Computed values

Ta2O5 (space group C2/m, No. 12), ε_[100] = -1.2%, uniaxial / mTASK / calculated energy band gap 4.36 eV; vs experimental value: unstrained Ta2O5 (phase not stated): band gap = 4.0 eV
MgScPt4Ga2 (space group Amm2, No. 38) / WC / calculated energy band gap 0.00 eV
Zr3O (space group P6322, No. 182), biaxially strained by +1% in the (0001) plane, cell otherwise fixed / r2SCAN / calculated energy band gap 0.00 eV
CdY2GaO (space group P4/mmm, No. 123) / HISS / calculated energy band gap 0.00 eV
SbBSe (space group R-3m, No. 166), +3% isotropic strain within the (0001) plane / r2SCAN / calculated energy band gap 0.00 eV
CrB-type VB, ε_[100] = -0.75%, uniaxial / PBEsol+DMFT / calculated energy band gap 0.00 eV; vs experimental value: unstrained VB (Cmcm): band gap = 0 eV (metallic, no gap)
LiSr2CuO4 (space group P4/mmm, No. 123) / B3PW91 / calculated energy band gap 2.05 eV
TiNb2Mn3 (space group P4/mmm) / LDA / calculated energy band gap 0.00 eV
MgSnZn4O6 (space group P3, No. 143) / HSE06 / calculated energy band gap 2.71 eV
TiRhPtZn (space group I-4m2) / r2SCAN / calculated energy band gap 0.00 eV
ScSb5Te9 (space group P3m1) / HSEsol / calculated energy band gap 0.53 eV
FeCoNi2 (space group I4/mmm, No. 139), +2.4% isotropic strain within the (001) plane / AM05 / calculated energy band gap 0.00 eV
Cr2RhPt (space group Cmmm) / rev-vdW-DF2 (remark: not the ground state; doubtful) / calculated energy band gap 0.00 eV
Pt5NiPdSi2 (space group I-4m2, No. 119), +1% isotropic strain within the (001) plane / HSE06 / calculated energy band gap 0.00 eV
ordered Mg0.25Cd0.25Hg0.5Se (space group Pmm2, No. 25) / B3LYP / calculated energy band gap 1.31 eV
SrSb4O6Br2 (space group I4/mmm, No. 139), biaxially strained by +1.5% in the (001) plane, cell otherwise fixed / HSE06+D3 / calculated energy band gap 0.85 eV
VMoMnGe (space group F-43m, No. 216) / SOGGA (remark: not the ground state) / calculated energy band gap 0.00 eV
ordered Hg0.25Zn0.75Se0.5Te0.5 (space group Pmm2, No. 25) / HSE06 / calculated energy band gap 1.26 eV
La2SbSe (space group Fd-3m), +1.2% biaxial strain in the (001) plane / HSE06 / calculated energy band gap 0.00 eV
NaLuO2 (space group I41/amd, No. 141), in the NaTbO2 lattice / HSE06 / calculated energy band gap 5.28 eV
MgSnSeTe (space group P3m1) / rVV10 / calculated energy band gap 0.00 eV
Ta2Ir (space group I4/mmm, No. 139) / MS2 / calculated energy band gap 0.00 eV
HgSnSTe (space group P4/mmm, No. 123), external pressure of 2 GPa / revTPSS / calculated energy band gap 0.00 eV
thortveitite-type In2Ge2O7 (space group C2/m), -3.6% biaxial strain in the (100) plane, other dimensions held / PBE0-1/3 / calculated energy band gap 5.93 eV; vs experimental value: unstrained In2Ge2O7 (C2/m): band gap = 4.43 eV
In3GaAs4 (space group I4/mmm), at 1.5 GPa / r2SCAN+D3(BJ) / calculated energy band gap 0.00 eV; vs experimental value: In3GaAs4 (alloy, F-43m) at ambient pressure: band gap = 0.57 eV (13 K, photoluminescence)
HfTi3Si4 (space group Pmmm) / LDA (VWN) / calculated energy band gap 0.00 eV
Ag2BiGaS4 (space group I-42m, No. 121) / evGW0@r2SCAN / calculated energy band gap 1.40 eV
BaCu2O2 (space group I41/amd) / HSE06 / calculated energy band gap 2.68 eV
FeCo2Pd (space group P4/mmm, No. 123) / PBEsol+DMFT / calculated energy band gap 0.00 eV
PdNi3Sn3 (space group Cm, No. 8) / HSE06 / calculated energy band gap 0.00 eV
TiSHCl (space group R3m), +1.6% biaxial strain in the (0001) plane / HSE06+D3 / calculated energy band gap 2.09 eV
Ir7Ge (space group Fm-3m) / HSE06 / calculated energy band gap 0.00 eV